## ordered Cs0.5K1.5S [P-4m2], same cell size and shape as CsRb3S2
TASK results
mean electron effective mass: 0.47 electron masses

## La4InSnGe4 [P4/m]
HSE06 hybrid DFT results
remark: doubtful
density of states within about 0.2 eV of the Fermi level: 0.306 states/eV per atom

## D03 Fe3Ga
WC results
net magnetic moment: 1.5 μB per atom

## WMn2B4 [Immm], +1.5% biaxial strain parallel to (010)
MS-PBEl results
density of states within about 0.2 eV of the Fermi level: 0.295 states/eV per atom
spin polarisation near the Fermi level: -28.83 %
largest spin moment on one atom: 1.996 μB

## ScInO3 [P6_3/mmc]
MACE-MPA-0 (machine-learned potential) results
formation energy: -2.7 eV per atom

## Mo3PtB4 [Pmmm], +1.5% strain along [100], no Poisson relaxation
GGA-PBEsol results
density of states within about 0.2 eV of the Fermi level: 0.487 states/eV per atom
energy relative to the unstrained cell: 3.027 meV/atom
uniaxial stress, positive in tension: 6.748 GPa

## Sn2TiO4 [P4_2/mbc]
GGA-PBEsol results
remark: doubtful: the cell is unstable against strain in DFT
elastic constant C11: 78.44 GPa
elastic constant C12: 83.68 GPa
elastic constant C13: 35.04 GPa
elastic constant C33: 174.1 GPa
elastic constant C44: 6.19 GPa

## Fe4Ni5Pt [Amm2]
GGA-PBEsol results
density of states within about 0.2 eV of the Fermi level: 0.733 states/eV per atom
spin polarisation near the Fermi level: -38.81 %
largest spin moment on one atom: 2.670 μB

## Hg2Zn5S7 [I-4m2], -3% biaxial strain parallel to (001)
r2SCAN+D4+SOC results
energy relative to the unstrained cell: 9.568 meV/atom
mean in-plane stress, positive in tension: -2.515 GPa

## elemental ruthenium
HSE06 hybrid DFT results
volume: 13 Å³ per atom
expt.: volume 13.57 Å³/atom (diffraction)

## ordered CuGa0.5Al0.5S2 [Ama2]
MACE-MPA-0 (machine-learned potential) results
energy relative to the I-42m order: 35.83 meV/atom

## Mg3Sn3Se4Te2 [C2/m]
HSE06 hybrid DFT results
remark: doubtful: it includes the strain energy of another functional's geometry
formation energy: -0.7 eV per atom

## ScGaAl2O6 [P-3m1], +3% axial strain in the [0001] direction
r2SCAN meta-GGA results
lattice constant a: 3.119 Å
lattice constant c: 12.01 Å
density: 4.343 g/cm³
mean distance to the nearest neighbour: 1.918 Å
shortest distance from O to its first shell of neighbours: 1.801 Å
longest distance from O to its first shell of neighbours: 2.112 Å

## ZnTiCl6 [Fm-3m]
r2SCAN meta-GGA results
shear modulus (Hill average): 18.71 GPa
Young's modulus (Hill average): 49.48 GPa
elastic constant C11: 74.59 GPa
elastic constant C12: 32.26 GPa
elastic constant C44: 17.24 GPa

## CsRb2TcO4 [I-4]
r2SCAN meta-GGA results
mean electron effective mass: 1.61 electron masses

## Rb2K2HgP2 [R-3m]
GGA-PBEsol results
lowest optical phonon at the zone centre (negative if imaginary): 43.41 cm⁻¹